First-principles data

Calculations on Pt2NCl (space group P-4m2) (on the lattice of Pt2NBr) with DFT-PBEsol yield a calculated band gap of 0.00 eV.
With HSE06@PBE, we obtain for hexagonal ordered W0.5Mo0.5SSe (space group P-6m2) (uniaxial [1-100] strain of +2%, laterally clamped) a calculated band gap of 1.24 eV. In experiments on W0.5Mo0.5SSe (alloy, P63/mmc), the optical gap is 1.74 eV (nanostructure, UV-Vis absorbance).
With DFT-PBE, we obtain for rhombohedral ordered Ge0.25Si0.75C (space group R3m) (at 15 gigapascals) a mean atomic volume of 10.3 Å³ per atom.
With HSEsol, we obtain for a nanosheet of NdLaI4 a largest on-site spin moment of 3.481 μ_B.
Calculations on monoclinic selenium (space group C2/m) (at 4.5 gigapascals) with DFT-r2SCAN yield a mean atomic volume of 21.4 Å³ per atom. In experiments on Se (P21/c) at ambient pressure, the volume is 28.47 Å³/atom (173 K, diffraction).
With DFT-PBE, we obtain for face-centered cubic magnesium an elastic stiffness c44 of 22.93 GPa, a ν_H of 0.321, a polycrystalline longitudinal sound velocity of 5.601 km s⁻¹, a transverse wave speed c_T in a polycrystalline solid of 2.874 km s⁻¹ and a θ_D from the mean sound velocity of 336.4 K. As measured, Mg (P63/mmc) has a Poisson's ratio of 0.291, a longitudinal speed of sound of 5.77 km/s (ultrasonic), a transverse speed of sound of 3050 m/s, or 3.05 km/s (mean value) and a Debye temperature of 400 K (compiled low-temperature limit).
With DFT-PBEsol, we obtain for tetragonal ordered Hf0.75Zr0.25S2 (space group I-42m) an enthalpy of formation of -1.38 eV atom⁻¹.
With DFT (LDA), we obtain for rhombohedral InSbSeTe2 (space group R3m) (remark: without LO-TO splitting) a highest phonon wavenumber at q = 0 (without LO–TO splitting) of 177 cm⁻¹.
Calculations on rhombohedral ordered LiTa0.5Nb0.5O3 (space group R3) with DFT-HSE06 yield a calculated min. direct gap of 5.043 eV.
With DFT-PBE, we obtain for rhombohedral ZnTlScO4 (space group R3m) a bulk modulus B of 130 GPa.
Calculations on GaAlN2 (space group Pmn21) (+3% biaxial strain in the (100) plane, other dimensions held) with DFT-PBEsol yield a ⟨d_NN⟩ of 1.940 angstrom, a shortest N–neighbor distance in the first coordination shell of 1.929 angstrom and a maximum first-shell N–neighbour separation r_max of 2.002 angstrom.
Calculations on rhombohedral Li2NbBiO6 (space group R-3) ((0001) biaxial strain, ε_∥ = +4.5%, ε_⊥ = 0) with DFT-PBE yield an E_strain of 34.31 meV/atom and an average of the two in-plane principal stresses (tension taken as positive) of 9.717 GPa.